DFT results

At the HSE06 level, substitutional Ge on the Si site (site 4 of 13) in Sn3Si13 in Pm (site fraction 1/26) shows a theoretical width of the largest electronic gap close to EF of 0.475 eV and a theoretical E_LUMO − E_HOMO of 0.475 eV. According to HSE06, a neutral Ga monovacancy (4-fold site) in In2Ga4N5As in P3 (36-atom supercell) (remark: doubtful) has a theoretical width of the largest electronic gap close to EF of 0.672 eV. According to DD-r2SCANH, In8PoS7Se4 in P1 (distant dopant pair) has a theoretical width of the largest electronic gap close to EF of 2.946 eV and a theoretical E_LUMO − E_HOMO of 2.946 eV. At the RS-DDH level, a neutral Sr monovacancy in K2SrCr2O8 in R-3m (52-atom supercell) (remark: doubtful: the cell's symmetry or starting geometry may have kept it from a lower structure) shows a theoretical width of the largest electronic gap close to EF of 3.962 eV and a theoretical E_LUMO − E_HOMO of 0.619 eV. At the PBEsol level, substitutional As on the Se site in YSeF in P-6m2 (doped with 25% arsenic) shows a theoretical width of the largest electronic gap close to EF of 0.758 eV and a theoretical E_LUMO − E_HOMO of 0.000 eV. According to r2SCAN0, substitutional Ni on the Ge site in alpha-quartz GeO2 in P3121 (doped with 11.1% nickel) has a theoretical width of the largest electronic gap close to EF of 2.108 eV, a theoretical E_LUMO − E_HOMO of 2.108 eV, a total spin magnetic moment of the cell of 4 μB and a largest on-site spin moment of 2.175 μB. In the lab, undoped GeO2 (hexagonal, quartz type, P3121) shows a band gap of 6.6 eV. At the HSE06 level, substitutional Pb on the La site in Ba2LaTaO6 in R-3 (site fraction 1/4) shows a theoretical width of the largest electronic gap close to EF of 2.352 eV and a theoretical E_LUMO − E_HOMO of 0.000 eV. At the r2SCAN+D3(BJ) level, substitutional Cd on the Ga site in In5GaTeSe5 in P3m1 (site fraction 1/4) shows a theoretical width of the largest electronic gap close to EF of 0.459 eV and a theoretical E_LUMO − E_HOMO of 0.000 eV. At the LDA level, P substituting for O (5-fold site) in MgV2O6 in C2/m (1 in 36) shows a theoretical width of the largest electronic gap close to EF of 1.086 eV and a theoretical E_LUMO − E_HOMO of 0.041 eV. At the AK13 level, BaMnS2O8 in R-3 shows a theoretical width of the largest electronic gap close to EF of 4.792 eV and a theoretical E_LUMO − E_HOMO of 4.792 eV. According to HSE06, Rb2ThSnS4 in P2/m has a theoretical width of the largest electronic gap close to EF of 2.023 eV and a theoretical E_LUMO − E_HOMO of 2.023 eV. At the PBEsol level, substitutional Ge on the Ga site in In2GaAl3As6 in P1 (site fraction 1/4) shows a theoretical width of the largest electronic gap close to EF of 0.419 eV and a theoretical E_LUMO − E_HOMO of 0.000 eV. According to HSE06, Zn3STe2 in P63mc has a theoretical width of the largest electronic gap close to EF of 1.289 eV and a theoretical E_LUMO − E_HOMO of 1.289 eV. According to optB86b-vdW, FrAuSe in Cmcm has a theoretical width of the largest electronic gap close to EF of 1.498 eV and a theoretical E_LUMO − E_HOMO of 1.498 eV. According to HISS, substitutional Eu on the La site in delafossite LaCuO2 (doped with 25% europium) (remark: doubtful) has a theoretical width of the largest electronic gap close to EF of 3.571 eV. At the SCAN0 level, substitutional Cd on the Fe site in La2FeAlO6 in I4/m (site fraction 1/4) (remark: not the ground state; doubtful) shows a theoretical width of the largest electronic gap close to EF of 3.242 eV. At the HSE06 level, substitutional Au on the Al site in RuAl2 in Fddd (site fraction 1/16) shows a theoretical width of the largest electronic gap close to EF of 0.224 eV and a theoretical E_LUMO − E_HOMO of 0.000 eV. When undoped RuAl2 (Fddd) is measured, the band gap is 0.3 eV (polycrystal, 95% dense, Arrhenius fit of resistivity above 500 K). According to HSE06, substitutional Ti on the Mo site in CsMo3S3 in P63/m (site fraction 1/12) (remark: doubtful: the moment doesn't fit the electron count, so bands are partly filled on this k-mesh) has a theoretical width of the largest electronic gap close to EF of 0.234 eV, a theoretical E_LUMO − E_HOMO of 0.000 eV, a total spin magnetic moment of the cell of 1 μB and a largest on-site spin moment of 0.301 μB. At the r2SCAN+D3(BJ)-ATM level, substitutional S on the O site (site 3 of 3) in Ba3La4O9 in R3 (site fraction 1/18) shows a theoretical width of the largest electronic gap close to EF of 3.298 eV and a theoretical E_LUMO − E_HOMO of 3.298 eV. At the PBEsol level, substitutional Au on the Cd site in Cd2Si2PAs3 in C2 (site fraction 1/8) shows a theoretical width of the largest electronic gap close to EF of 0.739 eV and a theoretical E_LUMO − E_HOMO of 0.000 eV. According to HSE06, an ultrathin sheet of Ga2TeSe has a theoretical width of the largest electronic gap close to EF of 2.260 eV and a theoretical E_LUMO − E_HOMO of 2.260 eV. According to HSE06, ScZnGaO4 in Imma has a theoretical width of the largest electronic gap close to EF of 4.495 eV and a theoretical E_LUMO − E_HOMO of 4.495 eV. According to HISS, Bi2Si3O9 in P63/m has a theoretical width of the largest electronic gap close to EF of 6.056 eV and a theoretical E_LUMO − E_HOMO of 6.056 eV. At the HSE06 level, a neutral S-on-Se antisite (next to 1 Pt and 2 Sn) in a sheet of SnPtS2Se2 (36-atom cell) shows a theoretical width of the largest electronic gap close to EF of 1.784 eV and a theoretical E_LUMO − E_HOMO of 1.784 eV.